Q: What does DFT-LDA give for NaIn(TeO<sub>3</sub>)<sub>2</sub> [Pbca, orthorhombic]?
A: The formation energy per atom is -1.57 eV atom⁻¹.

Q: What does r²SCAN give for Pb2Nb2O3(SeO3)4 [C2/c]?
A: The formation energy per atom is -1.59 eV atom⁻¹.

Q: What does PET-OMat (a learned potential that was trained on PBE), at its own relaxed structure and not DFT's give for B2 HfRu [Pm-3m]?
A: The formation energy per atom is -0.79 eV atom⁻¹.
In experiments on HfRu (Pm-3m), the formation enthalpy is -183.6 kJ/mol (calorimetry).

Q: What does PET-MAD (a learned potential that was trained on r²SCAN), at its own relaxed structure and not DFT's give for CsCl-type TiRu?
A: The formation energy per atom is -0.85 eV atom⁻¹.
As measured, it has a formation enthalpy of -154 kJ/mol (by calorimetry).

Q: What does GGA-PBE give for tetragonal erbium(III) phosphate?
A: The formation energy per atom is -3.03 eV atom⁻¹.
Experimentally, ErPO4 (I41/amd) has a formation enthalpy of -1985 kJ/mol (powder, 298 K, oxide-melt drop solution calorimetry).

Q: What does r²SCAN give for Ni<sub>2</sub>MnIn intermetallic [Fm-3m, cubic]?
A: The formation energy per atom is -0.21 eV atom⁻¹.
Experiment gives Ni2MnIn (Fm-3m) a formation enthalpy of -98 kJ/mol (give or take 0.021, by direct reaction calorimetry).

Q: What does BEEF-vdW give for rock-salt HfN [Fm-3m]?
A: The formation energy per atom is -1.60 eV atom⁻¹.
As measured, it has a formation enthalpy of -88.2 kcal/mol (B1, 298 K).

Q: What does RPBE give for TaCl5 [C2/m] (remark: it relaxed far from the starting structure)?
A: The formation energy per atom is -1.37 eV atom⁻¹.
As measured, it has a formation enthalpy of -858 kJ/mol (monoclinic).

Task: estimate the rev-vdW-DF2 result for minium (trilead tetraoxide).
Answer: formation energy per atom -1.11 eV atom⁻¹
Experimentally, it has a formation enthalpy of -734.7 kJ/mol, or -1.088 eV/atom (tetragonal, 298 K).

Task: estimate the PET-MAD (a learned potential that was trained on r²SCAN), at its own relaxed structure and not DFT's result for alpha-NbO2 [I41/a].
Answer: formation energy per atom -2.79 eV atom⁻¹
Measurements on NbO2 (I41/a) find a formation enthalpy of -799 kJ/mol (298 K).

Q: What does MACE-MPA-0 (a learned potential that was trained on PBE), at its own relaxed structure and not DFT's give for tetrachlorotitanium [P2<sub>1</sub>/c, monoclinic]?
A: The formation energy per atom is -1.60 eV atom⁻¹.

Task: estimate the PBE0 result for Ca12Al14O33 [I-4].
Answer: formation energy per atom -3.16 eV atom⁻¹
Measurements on Ca12Al14O33 (I-43d) find a formation enthalpy of -19414 kJ/mol (298 K).

Q: What does r²SCAN0 give for chalcopyrite copper aluminium disulphide?
A: The formation energy per atom is -1.10 eV atom⁻¹.

Task: estimate the BEEF-vdW result for hexagonal PtPb.
Answer: formation energy per atom -0.20 eV atom⁻¹
Measurements on it find a formation enthalpy of -69.39 kJ/mol (high-temperature direct synthesis calorimetry).

Task: estimate the r²SCAN+rVV10 result for Nd3Ga3Ge2O10S3 [P-62c].
Answer: formation energy per atom -2.40 eV atom⁻¹

Q: What does vdW-DF2 give for V<sub>2</sub>CAs MAX phase?
A: The formation energy per atom is -0.34 eV atom⁻¹.